Q: What does HSE06@PBE give for ordered LiTa₀.₅Nb₀.₅O₃ in R3 (uniaxial strain ε = +2.4% along [0001])?
A: The calculated lowest direct band-gap energy E_dir is 5.456 eV.

Task: estimate the r2SCAN+D3(BJ)-ATM result for Al7P6As in Cm.
Answer: hole eff. mass (directional harmonic avg.) 0.359 m0

Task: estimate the MACE-MPA-0 (machine-learned potential) result for Hf₂O₆Zr in C222.
Answer: V/N 25.5 Å^3/atom

Task: estimate the MACE-MPA-0 (machine-learned potential) result for AgB₄Na₇O₁₀ in P1 (remark: without LO-TO splitting).
Answer: highest Γ-point phonon frequency 1299 cm-1

Task: estimate the PBE result for GeN₂OSi in Cc (remark: doubtful: it includes the strain energy of another functional's geometry).
Answer: formation enthalpy -1.06 eV per atom

Q: What does PET-OMat-S (machine-learned potential) give for Fe₅Ni in P-6m2 (remark: without LO-TO splitting)?
A: The highest Γ-point phonon frequency is 288 cm-1.

Task: estimate the PBEsol result for PtNiGeSi in Pmn21 (+0.8% uniaxial strain along [001]).
Answer: maximum first-shell bond length around germanium 2.818 Å and average transverse strain -0.265 %

Q: What does r2SCAN give for C₂HfSi in P3m1 (under biaxial strain of -1.5% in the (11-20) plane) (remark: doubtful)?
A: The average electronic part of the relative permittivity is 11.28 and the polarization-averaged long-wavelength refractive index is 3.359.

Q: What does r2SCAN give for ordered Hf₀.₂₅Ti₀.₇₅Si in Pmmm?
A: The V/N is 15.2 Å^3/atom.

Task: estimate the PBE+D3(BJ) result for ordered MoS₁.₇₅Se₀.₂₅ in P3m1.
Answer: formation enthalpy -0.96 eV per atom

Task: estimate the PET-OMat-S (machine-learned potential) result for MnRh2Ti in Fm-3m.
Answer: speed of sound (longitudinal, polycrystalline) 5.016 km/s, S-wave velocity of the polycrystalline material 2.131 km/s and Debye temperature ΘD from the average sound velocity 294.2 K

Task: estimate the PBEsol result for ordered TiGe₀.₂₅Si₁.₇₅ in C2.
Answer: V/N 14.0 Å^3/atom

Task: estimate the PBEsol result for Nb₂O₅ in Pmmn.
Answer: hole eff. mass (directional harmonic avg.) 2.147 m0

Q: What does PBE give for Ca₂CoO₇Si₂ in P-42₁m (AFM, alternating (100) planes)?
A: The highest spin moment of any atom is 2.375 Bohr magnetons and the energy relative to the ferromagnetically initialized state is -9.96 meV per Co atom.
In experiments on Ca2CoO7Si2 (P-421m), the ordered moment is 3.1 μB (for Co, give or take 0.2, at 2 K, by neutron diffraction, on a single crystal).

Task: estimate the r2SCAN result for HfO₆SrTi₂ in R32 (external pressure of 6 GPa).
Answer: total magnetic moment per atom 0.19 μB/atom

Q: What does PET-OMat-S (machine-learned potential) give for GaLi₂PTe in P4/mmm?
A: The C44 is 16.63 GPa and the Voigt-Reuss-Hill Poisson ratio ν_VRH is 0.319.

Task: estimate the PET-OMAD-S (machine-learned potential) result for As₆AuGa₃In₂ in P3m1.
Answer: Hill shear modulus 19.24 GPa, Young's modulus E in the Hill approximation 52.24 GPa, C11 93.40 GPa, C12 42.53 GPa, C13 43.80 GPa and C33 105.8 GPa

Task: estimate the PBEsol result for ordered Mg₀.₅Cd₀.₅Te in P-4m2.
Answer: V/N 33.8 Å^3/atom

Q: What does PBE give for LaYRu4Sb4 in C2/m?
A: The V/N is 21.8 Å^3/atom.

Q: What does PBEsol give for AlN₃Sc₂ in I-4m2 (remark: without LO-TO splitting)?
A: The highest Γ-point phonon frequency is 696 cm-1.

Q: What does PET-MAD-S 1.6 (machine-learned potential) give for Cd2SeTe in P-6m2 (at 4.5 GPa)?
A: The V/N is 24.1 Å^3/atom.

Q: What does r2SCAN give for AgAuSb₄Y₂ in P-4m2?
A: The V/N is 24.4 Å^3/atom.

Q: What does PBEsol give for HfO₈Ti₂V in P-4m2 (under biaxial strain of +1.2% in the (001) plane)?
A: The a is 3.856 Å, the cell length c is 9.539 Å, the density ρ is 5.305 g/cc, the mean nearest-neighbor separation is 1.952 Å, the minimum distance from V to its nearest neighbors is 1.905 Å and the maximum first-shell bond length around vanadium is 1.947 Å.

Q: What does PBE0+D3(BJ) give for O₅Ta₂ in Cmmm (uniaxial strain ε = +1% along [010])?
A: The calculated energy gap is 4.38 eV.
Measurements on unstrained O5Ta2 (phase not stated) find a band gap of 4.0 eV (approximate).

Task: estimate the MACE-MPA-0 (machine-learned potential) result for MgLa2ZrO6 in P21/c.
Answer: formation enthalpy -3.45 eV per atom

Task: estimate the HSE06@PBE result for ordered In₀.₂₅Ga₀.₇₅P₀.₇₅As₀.₂₅ in Cm.
Answer: calculated lowest direct band-gap energy E_dir 1.787 eV

Task: estimate the PBE result for ordered Zr₀.₅Ti₀.₅O₂ in I-4m2 ((001) biaxial strain, ε∥ = +4.5%, ε⊥ = 0).
Answer: mean nearest-neighbor separation 2.047 Å, minimum distance from Ti to its nearest neighbors 1.995 Å and maximum first-shell bond length around titanium 2.085 Å

Q: What does PBE give for CaCuO₁₂V₄ in P-1 (under biaxial strain of +1.5% in the (001) plane)?
A: The a is 5.507 Å, the unit-cell parameter b is 7.114 Å, the cell length c is 7.216 Å, the density ρ is 3.225 g/cc, the mean nearest-neighbor separation is 1.765 Å and the minimum distance from O to its nearest neighbors is 1.635 Å.

Task: estimate the PBE result for Co₃NiPbSi in P3m1 (uniaxial strain ε = -1.5% along [0001]).
Answer: density of electronic states g(E) within roughly 0.2 eV on either side of the Fermi level 1.197 states/eV per atom, electron spin polarization in an energy window around EF -45.36 % and highest spin moment of any atom 0.877 Bohr magnetons

Q: What does PBEsol give for CTiW in P3m1?
A: The formation enthalpy is -0.52 eV per atom.

Q: What does LDA give for Al2AsSb in R3m?
A: The V/N is 25.3 Å^3/atom.

Task: estimate the LDA result for Ir4GeSi3 in R3 (remark: doubtful).
Answer: density of electronic states g(E) within roughly 0.2 eV on either side of the Fermi level 0.105 states/eV per atom